Calculated properties

At the DFT (PBEsol) level, a (10-10) slab of ZrN (~8 Å thick, outermost Zr replaced by Nb) shows a calculated band gap of 0.00 eV. Experimentally, BaZrS3 (Pnma) has a band gap of 1.94 eV (powder). According to HSE06@PBE, GdFeO3-type BaZrS<sub>3</sub> has a calculated smallest direct gap of 2.035 eV. At the MACE-MPA-0 (machine-learned potential) level, In<sub>3</sub>Ga<sub>2</sub>N<sub>2</sub>As<sub>3</sub> [Cm] shows a formation energy of -0.09 eV/atom. According to r²SCAN+rVV10, a (100)-oriented ThCoSi<sub>3</sub> surface [I4mm] (t<sub>film</sub> = 12.4 Å) has a work function of 4.00 eV. At the MACE-MPA-0 (machine-learned potential) level, NiCuAl [P3m1] shows an elastic constant C44 of 50.81 GPa. According to HSE06@PBE, a nanosheet of MgP<sub>2</sub>SnS<sub>6</sub> [C2] (2 ML) has an ionization energy of 5.99 eV. At the r2SCAN meta-GGA level, NaLi3Cu4O4 [Imm2] shows a formation energy of -1.21 eV/atom. According to DFT (PBEsol), a (11-20)-oriented SrCu<sub>2</sub>Ga surface [R-3m] (t<sub>film</sub> = 6.3 Å) has a calculated band gap of 0.00 eV.